When CeYCo6B4 in P6/mmm (+3% biaxial strain in the (0001) plane) is calculated with DFT-PBEsol, the DOS near EF (about ±0.4 eV) is 0.686 states/eV per atom and the average in-plane stress (σxx + σyy)/2 (tensile > 0) is 9.688 GPa.
We ran DFT-PBEsol on MoCaSr2O6 in I4/m, No. 87 and found that its εs is 37.4.
We ran PBE+D3(BJ) on BiSb3Se4Te2 in Pm, No. 6 (remark: doubtful: the gap is so narrow that the bands may be inverted) and found that its orientationally averaged effective hole mass (harmonic average) is 0.113 m₀.
When ordered NbAs0.25P0.75 in P1, No. 1 is calculated with DFT-PBE, the energy per atom referenced to the C2 atomic arrangement is -3.371 meV per atom.
When AgH4GaO4 in P2/m, No. 10 (at 3 GPa) is calculated with HSE06@PBE, the calculated band gap is 2.72 eV.
When Ge4SSeTe2 in Pm is calculated with GW (G₀W₀@PBE), the calculated band gap is 0.71 eV.
We ran DFT-PBEsol on GaAlGd2O6 in Cm, No. 8 and found that its maximum site-projected spin moment is 6.691 μ_B.
We ran DFT-PBE on tetragonal tungsten(VI) oxide in P4/nmm, No. 129 (remark: doubtful) and found that its orientationally averaged effective hole mass (harmonic average) is 1.699 m₀.
When epsilon-SnAg3 in Pmmn, No. 59 (+2.4% biaxial strain in the (001) plane) is calculated with DFT-PBEsol, the maximum first-shell bond length around tin is 3.031 angstrom and the strain component in the direction normal to (001) is -2.661 %.
In the lab, unstrained SrSe (NaCl structure, Fm-3m) shows a smallest direct gap of 4.47 eV (2 K, at X). We ran PBE0 on rock-salt SrSe in Fm-3m (+1.2% uniaxial strain along [001]) and found that its calculated Eg^dir is 4.535 eV.
When Al2Ir in P4/mmm, No. 123 (+1% uniaxial strain along [110]) is calculated with RPBE, the volume per atom is 17.6 Å³/atom.
When In2GaAl2As5 in R3m (-1% biaxial strain in the (11-20) plane) is calculated with CHGNet 0.3.0 (machine-learned potential), the volume per atom is 25.7 Å³/atom.
When SnHfSr2O6 in I4/m, No. 87 is calculated with MACE-MPA-0 (machine-learned potential), the volume per atom is 13.8 Å³/atom.
We ran HSE06@PBE on TaLi2PO6 in P4/m, No. 83 (at 8 GPa) and found that its calculated band gap is 3.81 eV.
When Ba4ScNbSe8 in C2/m is calculated with DFT-PBEsol, the volume per atom is 29.7 Å³/atom.
In experiments on NaFeF3 (Pnma), the ordered moment is 4.242 μB (for Fe, powder neutron diffraction). When sodium iron trifluoride in Cmcm, No. 63 (spins alternating (110) planes) is calculated with DFT-r2SCAN, the maximum site-projected spin moment is 3.477 μ_B.